{"compound": "monoclinic GeO₆Te₂", "space_group": "P2₁/c, monoclinic", "system": "+3% axial strain along [001] at fixed cross-section", "method": "PBE0@PBE", "calculated VBM–CBM gap [eV]": 6.0}
{"compound": "monoclinic C₂N₄OY₂", "space_group": "C2/c, monoclinic", "system": "(001) biaxial strain, ε = +1%", "method": "DFT (LDA)", "calculated VBM–CBM gap [eV]": 3.3}
{"compound": "trigonal gallium aluminum nitride (GaAl₂N₃)", "space_group": "P3m1, trigonal", "system": "(0001) biaxial strain, ε = -0.5%", "method": "HSE06@PBE", "calculated VBM–CBM gap [eV]": 4.1, "expt.": "GaAl2N3 (alloy, P63mc): band gap = 4.87 eV (film, optical transmittance and reflectance)"}
{"compound": "MgZnO2", "space_group": "Pm", "system": "+2% biaxial strain in the (010) plane, other dimensions held", "method": "GLLB-SC", "calculated VBM–CBM gap [eV]": 3.8, "expt.": "Mg0.5Zn0.5O (alloy): band gap = 4.5 eV (film)"}
{"compound": "trigonal titanium oxide (TiO₂)", "space_group": "P3₁21, trigonal", "system": "under uniaxial strain of +0.5% in the [0001] direction", "method": "rSCAN", "calculated VBM–CBM gap [eV]": 3.8, "expt.": "unstrained TiO2 (anatase, I41/amd): band gap = 3.2 eV (bulk value)"}
{"compound": "trigonal ordered In₀.₅Ga₀.₅P₀.₅As₀.₅", "space_group": "P3m1, trigonal", "method": "DFT-HSE06", "calculated VBM–CBM gap [eV]": 0.9}
{"compound": "cubic BaO₃Zr", "system": "under uniaxial strain of +2.4% in the [001] direction", "method": "LDA (VWN)", "calculated VBM–CBM gap [eV]": 3.0, "expt.": "unstrained BaO3Zr (cubic perovskite, Pm-3m): band gap = 5.3 eV"}
{"compound": "tetragonal ordered Ba₀.₅Sr₀.₅NbO₃", "space_group": "P4/mmm, tetragonal", "system": "+4.5% shear, axes [110] and [001]", "method": "DFT-r2SCAN", "calculated VBM–CBM gap [eV]": 0.0}
{"compound": "tetragonal O₈Si₃Ti", "space_group": "P4̄m2, tetragonal", "system": "chemically ordered, P4̄m2", "method": "r2SCAN+D3(BJ)-ATM", "calculated VBM–CBM gap [eV]": 4.7}
{"compound": "monoclinic ordered Sn₁.₅Ge₁.₅N₄", "space_group": "C2, monoclinic", "system": "under uniaxial strain of +0.5% in the [100] direction", "method": "PBE+D3(BJ)", "calculated VBM–CBM gap [eV]": 0.5}
{"compound": "Mg3CdZn2S6", "space_group": "P3m1", "method": "DFT-PBE", "calculated VBM–CBM gap [eV]": 2.0}
{"compound": "In2AlAs2Sb", "space_group": "Imm2", "system": "-3% uniaxial strain along [001], other dimensions held", "method": "rev-vdW-DF2", "calculated VBM–CBM gap [eV]": 0.2}
{"compound": "monoclinic indium aluminum nitride (In₅AlN₆)", "space_group": "Cm, monoclinic", "method": "DFT-r2SCAN", "calculated VBM–CBM gap [eV]": 0.3}
{"compound": "tetragonal thorium platinum silicide (ThPt₂Si₂)", "space_group": "I4/mmm, tetragonal", "system": "(100) biaxial strain, ε = -2.4%", "method": "DFT-PBEsol", "calculated VBM–CBM gap [eV]": 0.0}
{"compound": "Pb2TiSnO6", "space_group": "Fm-3m", "method": "DFT-PBE", "calculated VBM–CBM gap [eV]": 2.5}
{"compound": "AuB3O6", "space_group": "C2", "system": "on the lattice of LaB3O6", "method": "DFT-PBEsol", "calculated VBM–CBM gap [eV]": 0.0}